First-principles data

Within r2SCAN meta-GGA, Al₂CuPd₂MgY₃ (space group Amm2, No. 38) is found to have an Y 4d electron count per atom (filled states) of 2.1, an occupied Y 4d band center relative to the Fermi level of -2.20 eV, a Pd 4d electron count per atom (filled states) of 9.3, an occupied Pd 4d band center relative to the Fermi level of -3.59 eV, a Cu 3d electron count per atom (filled states) of 9.7 and an occupied Cu 3d band center relative to the Fermi level of -3.47 eV.
Within r2SCAN meta-GGA, CuCoY₂ (space group P2₁/m, No. 11) is found to have an Y 4d PDOS at EF (states/eV/Y atom) of 0.75, a Co 3d PDOS at EF (states/eV/Co atom) of 0.63 and a Cu 3d PDOS at EF (states/eV/Cu atom) of 0.077.
dolomite-type BaSnB₂O₆ was studied in r2SCAN meta-GGA, where its slope of Eg versus pressure equals 74.7 meV/GPa, its calculated dE_g/d ln V equals -7.31 eV, its calculated direct-gap volume deformation potential aV equals -6.04 eV and its bulk modulus under hydrostatic loading equals 97.8 GPa.
Rh₃ZrSc₂ (space group Cmmm, No. 65) was studied in r2SCAN meta-GGA, where its EFG tensor eigenvalue Vzz for Sc equals -0.21 ×10²¹ V/m², its Sc quadrupolar asymmetry parameter ηQ equals 0.30, its magnitude of e²qQ/h at the Sc site equals 1.10 MHz, its highest NQR transition frequency for Sc equals 0.234 MHz, its EFG tensor eigenvalue Vzz for Zr equals 0.76 ×10²¹ V/m² and its Zr quadrupolar asymmetry parameter ηQ equals 0.17.
Cu₂As₂Se₅ (space group C2/m, No. 12) was studied in r2SCAN+rVV10, where its formation energy equals -0.09 eV/atom.
PdRh₃ (space group P4/mmm, No. 123) was studied in r2SCAN meta-GGA, where its distance between nearest rhodium atoms equals 2.66 Å and its distance between nearest palladium atoms equals 2.70 Å.
Within r2SCAN meta-GGA, IrCr₄W (space group F-43m, No. 216) is found to have an EFG tensor eigenvalue Vzz for W of -0.29 ×10²¹ V/m², a W quadrupolar asymmetry parameter ηQ of 0.00, an EFG tensor eigenvalue Vzz for Cr of -2.07 ×10²¹ V/m², a Cr quadrupolar asymmetry parameter ηQ of 0.04, a magnitude of e²qQ/h at the Cr site of 7.51 MHz and a highest NQR transition frequency for Cr of 3.76 MHz.
sodium hexafluoroscandate (space group P2₁/c, No. 14) was studied in r2SCAN meta-GGA, where its mean atomic volume equals 12.9 A^3/atom. Experimentally, it has a volume of 13.20 Å³/atom (diffraction).